DFT results

Task: estimate the PET-MAD-S 1.6 (machine-learned potential) result for Cu2Au6In (space group No. 71).
Answer: B_0 107 GPa

Task: estimate the PBEsol result for BaCuSi (space group No. 187).
Answer: volume per atom 24.1 Å^3/atom

Task: estimate the r²SCAN result for the (11-20) surface of SrPdF6 (space group R-3m) (14.5 Å film).
Answer: electron affinity (EA) 6.67 eV

Task: estimate the MACE-MPA-0 (machine-learned potential) result for BaCaSn (space group No. 62).
Answer: volume per atom 37.8 Å^3/atom

Task: estimate the MS2 result for Hf2N2Se (space group No. 71).
Answer: computed direct band gap 2.143 eV

Task: estimate the PET-OMAD-S (machine-learned potential) result for scheelite-type calcium wolframate.
Answer: volume per atom 12.8 Å^3/atom
When it is measured, the volume is 13.03 Å³/atom (diffraction).

Task: estimate the r²SCAN result for a substitutional Hg impurity at the Al site (Hg_Al) (4-fold site) in ScNiAl4 (space group No. 11) (1 in every 16 substituted).
Answer: cell parameter a 3.981 Å, unit cell dimension b 6.566 Å, cell parameter along the c axis 7.729 Å, average distance from the impurity site to the 4 nearest atoms 2.622 Å and relative change in volume per atom 1.609 %

Q: What does r²SCAN give for the (311) surface of metallic silver (12.2-Å-thick slab)?
A: The mean distance to the closest neighbouring atom is 2.848 Å, the film thickness (nucleus to nucleus) is 10.93 Å and the smallest interatomic separation is 2.822 Å.

Task: estimate the HSE06+D3 result for a sheet of SrS2O6 (space group R3) (2 layers) (remark: doubtful: the cells may differ in a second way, such as a distortion that only some of them made, so their differences needn't come from the stated change).
Answer: computed direct band gap 7.260 eV

Q: What does mBEEF give for the (110) surface of HfZr2Cu (space group P4/mmm) (8.9 Å film) (remark: doubtful: it includes the strain energy of another functional's geometry)?
A: The surface formation energy is 1.67 J m-2.

Task: estimate the HSE06 result for the (11-20) surface of Pd2NiAu (space group No. 166) (4.1-Å-thick slab) (remark: doubtful: the cells may be in different spin or electronic states, so their differences needn't come from the stated change).
Answer: magnetization M 0.43 μB/atom

Q: What does PBEsol give for Pb4Sn4S2Te5Se (space group No. 10)?
A: The energy relative to the composition-weighted average of Pb2Sn2SSe3 and Pb2Sn2STe3 in their R-3m forms is 5.288 meV/atom.

Task: estimate the HSE06 result for Cl substituting for N (site 5 of 8) in Cr2TiNbN4 (space group P1) (1 in 16) (remark: doubtful: it includes the strain energy of another functional's geometry).
Answer: energy of substitution 4.75 eV

Q: What does HSE06 give for a substitutional Y impurity at the La site (Y_La) (13-fold site) in La3Zn2 (space group No. 139) (1 in every 15 substituted) (remark: doubtful: it includes the strain energy of another functional's geometry)?
A: The energy of substitution is -0.07 eV.

Task: estimate the rVV10 result for CoCuCrS4 (space group No. 16).
Answer: formation enthalpy -0.52 eV atom⁻¹

Q: What does PBEsol give for the (100) surface of CeZn2Al2 (space group No. 139) (6.2-Å-thick slab) (remark: doubtful)?
A: The density of electronic states g(E) within roughly 0.2 eV on either side of the Fermi level is 2.104 states/eV per atom, the spin polarisation of the electronic states near the Fermi level is 31.47 % and the largest on-site spin moment is 0.803 μB.

Task: estimate the HSE06 result for Zr10Ga6N (space group No. 162).
Answer: density of electronic states g(E) within roughly 0.4 eV on either side of the Fermi level 0.596 states/eV per atom

Task: estimate the PBEsol result for a neutral vacant F site (Va_F) in CaH2F4 (space group No. 70) (supercell size: 28 atoms).
Answer: computed electronic gap between occupied and empty levels 2.113 eV

Task: estimate the LDA result for Pt5SSe8Te (space group P3m1).
Answer: density of electronic states g(E) within roughly 0.4 eV on either side of the Fermi level 0.296 states/eV per atom

Task: estimate the BEEF-vdW result for HfZr7Fe2Ni2As4 (space group No. 8) (remark: doubtful: it includes the strain energy of another functional's geometry).
Answer: formation enthalpy -0.73 eV atom⁻¹

Q: What does BEEF-vdW give for CsCl-type PdAl?
A: The density of electronic states g(E) within roughly 0.4 eV on either side of the Fermi level is 0.324 states/eV per atom.

Q: What does HSE06 give for the (11-20) surface of Co6PdNi (space group No. 156) (6.3-Å-thick slab) (remark: doubtful: the cells may be in different spin or electronic states, so their differences needn't come from the stated change)?
A: The work function Φ is 4.21 eV.

Task: estimate the HSE06 result for the (001) surface of SrGeN2 (space group No. 14) (7.9-Å-thick slab).
Answer: surface formation energy 1.24 J m-2

Task: estimate the mTASK result for a substitutional Zn impurity at the Al site (Zn_Al) (site 3 of 4) in ordered AlP0.25As0.75 (space group No. 31) (1 in every 16 substituted).
Answer: computed largest E_g near the Fermi energy 2.568 eV and computed electronic gap between occupied and empty levels 0.000 eV

Task: estimate the HSE06 result for a substitutional Br impurity at the Te site (Br_Te) in stannite Cu2HgSiTe4 (1 in every 16 substituted) (remark: doubtful: it includes the strain energy of another functional's geometry).
Answer: energy of substitution 0.65 eV

Task: estimate the HSE06 result for the (11-20) surface of Mg4Pt2InAl (space group P-6m2) (9.0 Å film).
Answer: density of electronic states g(E) within roughly 0.2 eV on either side of the Fermi level 0.355 states/eV per atom

Q: What does PBEsol give for the (10-10) surface of CoAg2Cu3 (space group No. 164) (4.6-Å-thick slab)?
A: The surface formation energy is 1.45 J m-2.

Task: estimate the r²SCAN result for Sc3Rh2Al (space group No. 123).
Answer: formation enthalpy -0.89 eV atom⁻¹

Q: What does r2SCAN+D3(BJ) give for a 2D slab of TaPtS2Se2 (space group No. 8) (1-layer)?
A: The computed energy band gap is 0.00 eV.

Task: estimate the rev-vdW-DF2+U result for a neutral Li interstitial (Li_i) in ScCr2AlO6 (space group No. 146) (supercell size: 40 atoms).
Answer: net spin magnetisation per cell 23.01 μB and largest on-site spin moment 2.966 μB

Task: estimate the HISS result for Pd5SnSe (space group No. 123).
Answer: density of electronic states g(E) within roughly 0.4 eV on either side of the Fermi level 0.413 states/eV per atom

Task: estimate the HSE06 result for a neutral Ti-on-Sc antisite in ScHf2Zr4Ti (space group P4/mmm) (32-atom cell).
Answer: density of electronic states g(E) within roughly 0.4 eV on either side of the Fermi level 1.123 states/eV per atom